Calculations on a 2D sheet of TaSnSe4 (under an in-plane biaxial strain of +2%) with DFT-PBEsol yield a work function of 5.49 eV.
With GFN1-xTB (tight binding), we obtain for GeBi2Te4 in R-3m, #166 (pressurized to 3 GPa) a volume of 27.1 Å3/atom. As measured, GeBi2Te4 (R-3m) at ambient pressure has a volume of 29.61 Å³/atom (diffraction).